K3Fe2Se4 (Pnma): calculated and measured properties

Volume
- calculated, r2SCAN+rVV10: 27.41 Å³/atom
- expt.: 28.14 Å³/atom (diffraction)